DFT results

Fe2Ag4GaSi (R-3m, #166)
functional: PBEsol
density of states within about 0.2 eV of the Fermi energy: 1.100 states/eV per atom
degree of spin polarisation around EF: -74.05 %
largest local magnetic moment (spin contribution): 2.941 μB

TiSiN2O (Cc)
functional: optB88-vdW
theoretical min. direct gap: 2.389 eV

AuBr (gold(I) bromide) (P42/ncm, #138)
functional: PBE+D3(BJ)
remark: doubtful
average nearest-neighbour interatomic distance: 2.485 Å
mean distance between the bromine site and the 2 closest atoms: 2.485 Å

AgGaSeTe (Cc, #9), (001) plane strained biaxially by +2.4%
functional: GLLB-SC
me*: 0.07 m_e

NbN (niobium nitride) (Fm-3m, #225)
functional: LDA
density of states within about 0.2 eV of the Fermi energy: 0.477 states/eV per atom

SnSSe (P3m1, #156), P3m1 chemical order, 10% hetero-pairs
functional: PBE0
theoretical electronic band gap: 1.84 eV
experiment: SnSSe (alloy, P-3m1): band gap = 1.59 eV (nanostructure, diffuse reflectance)

Na2Tl2Fe2O7 (P-3m1)
functional: PBE+U
net magnetization: 0.46 Bohr magnetons per atom

Al8C4S3O (R3m, #160), (0001) plane strained biaxially by +0.5%
functional: PBEsol
E(ε) − E(0): 0.606 meV/atom
average in-plane normal stress (+ tensile, − compressive): 1.472 GPa

AlNbC2 (R-3m, #166)
functional: SCAN
remark: doubtful: it includes the strain energy of another functional's geometry
formation energy per atom: -0.16 eV atom⁻¹

half-Heusler LuPtBi (F-43m, #216)
functional: r²SCAN
theoretical electronic band gap: 0.00 eV

HfTiNi2Si4 (Pm), +2% uniaxial strain along [100]
functional: PBEsol
density of states within about 0.2 eV of the Fermi energy: 0.563 states/eV per atom

In2AlAsP2 (P3m1), at 2 GPa
functional: PBE
theoretical electronic band gap: 0.57 eV

Al3PAs2 (P3m1)
functional: PBEsol
formation energy per atom: -0.47 eV atom⁻¹

HfNb3O8 (Immm, #71), (001) plane strained biaxially by -0.8%
functional: PBEsol
theoretical electronic band gap: 0.00 eV

GdPt4In (F-43m, #216), (001) plane strained biaxially by +1.5%
functional: PBEsol
crystal density: 16.02 g/cm3
average nearest-neighbour interatomic distance: 2.803 Å
shortest bond length from Gd to its first coordination sphere: 3.101 Å
longest center-to-vertex distance in the Gd coordination polyhedron: 3.285 Å
relative change in the (001) interplanar spacing: -1.790 %

SnZnO2 (P4mm, #99), under 4 GPa
functional: PBE+D3(BJ)
volume per atom: 14.8 Å³ per atom